| Compound | Space group | System | experiment | Method | Atomic volume [A^3/atom] |
|---|---|---|---|---|---|
| SrRuCdH6 | Cm | - | - | rev-vdW-DF2 | 11 |
| PtCu3Ag2 | P-3m1 | - | - | DFT (LDA) | 13 |
| COSe | R3m | - | - | rev-vdW-DF2 | 23 |
| WTaPd4 | P4/mmm | - | - | DFT-PBEsol | 15 |
| Na2BaS2 | I4/mmm | - | - | DFT-r2SCAN | 25 |
| BiAlO3 | P4mm | - | - | DFT-r2SCAN | 12 |
| GaB3Sb4 | Pmm2 | - | - | DFT-HSE06 | 20 |
| InGaAl2N4 | I-42m | - | - | DFT-r2SCAN | 12 |
| Cs2ZnF5 | P4/mmm | -2% biaxial strain in the (001) plane | - | DFT-PBEsol | 20 |
| CdCu | P4/mmm | - | - | DFT-HSE06 | 16 |
| Sc2O | P4/nmm | - | - | HSE03 | 15 |
| cubic aluminum nitride | F-43m | +1.5% biaxial strain in the (001) plane | unstrained AlN (P63mc): volume 10.43 Å³/atom (diffraction) | PET-OMat-S (machine-learned potential) | 11 |